With PBEsol, we obtain for TaB3 [C2/m] (lattice fixed to that of VB3) a D(E) averaged from about 0.2 eV below to about 0.2 eV above EF of 0.090 states/eV per atom.
Calculations on Sr2CdSb2 [Cmc21] (ε_[001] = +0.5%, uniaxial) with PET-MAD-S 1.6 (machine-learned potential) yield a lowest optical phonon frequency at Γ (imaginary shown as negative) of 50.25 cm-1.
Calculations on Ba3HfZrTiO9 [P3m1] (biaxially strained by -1% in the (0001) plane) with optB88-vdW yield a cell volume per atom of 14 A^3/atom.
With SevenNet-l3i5 (machine-learned potential), we obtain for CoZnSn2O6 [R3] (remark: without LO-TO splitting) a highest-frequency Γ mode without LO–TO splitting of 564 cm-1.
Calculations on TiV2Ir [F-43m] with SevenNet-0 (machine-learned potential) yield a B0 of 213 GPa.
Calculations on In4Bi [P-3m1] with PBEsol+D3 (remark: doubtful: it includes the strain energy of another functional's geometry) yield a formation energy from the elements of 0.0 eV/atom.
With MACE-MPA-0 (machine-learned potential), we obtain for Li2Sr2PAs [P-6m2] a formation energy from the elements of -1.0 eV/atom.
Calculations on VPd3Cu2 [P4/mmm] with LDA yield a formation energy from the elements of -0.2 eV/atom.
Calculations on IGZO (InGaZnO4) [R3m] (ε_[11-20] = -3%, uniaxial) with PBEsol yield a theoretical minimum direct band gap of 1.107 eV. As measured, unstrained InGaZnO4 (R-3m) has a band gap of 3.5 eV (single crystal).
With vdW-DF-cx, we obtain for Re2As3P5 [P1] (remark: doubtful: it includes the strain energy of another functional's geometry) a formation energy from the elements of -0.1 eV/atom.
With MS1, we obtain for MgZnSe2 [Pmn21] (remark: doubtful: it relaxed to a cell whose proportions differ from the given one's by over 8%) a theoretical band gap of 2.2 eV.
Calculations on LuRu [Pm-3m] with PBEsol yield a cell volume per atom of 18 A^3/atom. As measured, it has a volume of 18.45 Å³/atom (diffraction).